Computed values

Within HSE06, AlNbO4 in I41md is found to have a calculated minimum direct band gap of 3.67 eV.
Within HSE06, Ga3PSe3 in #20 is found to have a calculated minimum direct band gap of 2.12 eV.
Within HSE06, GeSeS in #137 is found to have a calculated minimum direct band gap of 1.45 eV and a calculated band gap in the presence of spin-orbit coupling of 1.46 eV.
UB6O12 in R-3 was studied in r2SCAN, where its calculated minimum direct band gap equals 2.19 eV.
Within HSE06, Au3SbS3 in #161 is found to have a calculated minimum direct band gap of 2.32 eV and a calculated band gap in the presence of spin-orbit coupling of 1.91 eV.
Within HSE06, Ba3TeO6 in #2 is found to have a calculated minimum direct band gap of 5.22 eV, a calculated band gap in the presence of spin-orbit coupling of 5.20 eV, a density of 6.38 g/cm³ and a formation energy with respect to competing phases of -133 meV/atom.
Within HSE06, Pb2ZnTeO6 in #225 is found to have a calculated minimum direct band gap of 3.28 eV and a density of 9.11 g/cm³.
Be2AsBr in #33 was studied in HSE06, where its calculated minimum direct band gap equals 3.69 eV and its calculated band gap in the presence of spin-orbit coupling equals 3.35 eV.
Within HSE06, Cs2Sn2O3 in I213 is found to have a calculated minimum direct band gap of 2.15 eV.
Within HSE06, Se9S2 in #5 is found to have a calculated minimum direct band gap of 2.61 eV, a calculated band gap in the presence of spin-orbit coupling of 2.50 eV, a density of 3.40 g/cm³ and a formation energy with respect to competing phases of 10 meV/atom.
In the lab, MgSe (zinc blende, F-43m) shows a band gap of 4.05 eV (300 K). Within HSE06, MgSe in #36 is found to have a calculated minimum direct band gap of 2.99 eV.
LaSc3Se6 in #11 was studied in r2SCAN, where its calculated minimum direct band gap equals 0.68 eV.
InAl11O17 in #194 was studied in HSE06, where its calculated minimum direct band gap equals 4.80 eV and its calculated band gap in the presence of spin-orbit coupling equals 4.72 eV.
Within HSE06, RaSrSi2N4 in #14 is found to have a calculated minimum direct band gap of 3.74 eV.
monoclinic WO2 in #14 was studied in r2SCAN+U, where its calculated minimum direct band gap equals 1.04 eV and its calculated band gap in the presence of spin-orbit coupling equals 0.76 eV.
BiSbO3 in #18 was studied in HSE06, where its calculated minimum direct band gap equals 3.05 eV.
Within HSE06, tetragonal YOCl in #129 is found to have a calculated minimum direct band gap of 6.42 eV and a calculated band gap in the presence of spin-orbit coupling of 6.37 eV.
Within HSE06, GaTaO4 in #12 is found to have a calculated minimum direct band gap of 6.15 eV, a density of 7.01 g/cm³ and a formation energy with respect to competing phases of -12 meV/atom.
ScHf2TaCo4Sb4 in P-42m was studied in HSE06, where its calculated minimum direct band gap equals 1.50 eV.
TlIn3O3(OH)5F in #31 was studied in HSE06+D3, where its calculated minimum direct band gap equals 2.52 eV, its calculated band gap in the presence of spin-orbit coupling equals 2.50 eV, its density equals 6.20 g/cm³ and its formation energy with respect to competing phases equals 17 meV/atom.
BiAlS3 in #12 was studied in HSE06, where its calculated minimum direct band gap equals 2.59 eV and its calculated band gap in the presence of spin-orbit coupling equals 1.61 eV.
As measured, SnS (Pnma) has a smallest direct gap of 1.39 eV (alpha-SnS, orthorhombic Pnma, single crystal, 27 K, spectroscopic ellipsometry). Within HSE06, α-SnS is found to have a calculated minimum direct band gap of 1.66 eV.
Zn8(NH2)3(OH)2F11 in P1 was studied in HSE06, where its calculated minimum direct band gap equals 5.09 eV, its density equals 3.67 g/cm³ and its formation energy with respect to competing phases equals 20 meV/atom.
Within HSE06, Be2Si3CN4 in #115 is found to have a calculated minimum direct band gap of 3.39 eV, a density of 3.28 g/cm³ and a formation energy with respect to competing phases of 35 meV/atom.
K2MoO4 in #12 was studied in HSE06, where its calculated minimum direct band gap equals 6.02 eV.
Within HSE06, AgTiNbO5 in #11 is found to have a calculated minimum direct band gap of 3.62 eV.
Within HSE06, Rb3Al11O18 in Cm is found to have a calculated minimum direct band gap of 5.20 eV.
brannerite-type CuV2O6 in #12 was studied in r2SCAN+U+rVV10, where its calculated minimum direct band gap equals 1.99 eV.
Within HSE06, CaBi2S4 in R-3m is found to have a calculated minimum direct band gap of 2.37 eV, a density of 5.04 g/cm³ and a formation energy with respect to competing phases of 32 meV/atom.
As measured, Nb2O5 (orthorhombic, Pbam) has a band gap of 3.5 eV. ζ-Nb2O5 was studied in HSE06, where its calculated minimum direct band gap equals 4.25 eV.
CuCo2InS4 in #121 was studied in HSE06, where its calculated minimum direct band gap equals 2.88 eV and its calculated band gap in the presence of spin-orbit coupling equals 2.62 eV.
Within HSE06, Y3CuO6 in #2 is found to have a calculated minimum direct band gap of 2.51 eV.